Calculated properties

When NaV2O5 (Pmmn) is calculated with PBE+U, the volume per atom is 13.1 Å^3/atom. In experiments on NaV2O5 (Pmmn), the volume is 12.12 Å³/atom (diffraction).

When half-Heusler TiCoSb (F-43m) is calculated with rVV10, the a-axis length is 5.928 angstrom. As measured, it has a = 5.883 Å (C1b half-Heusler, X-ray powder diffraction).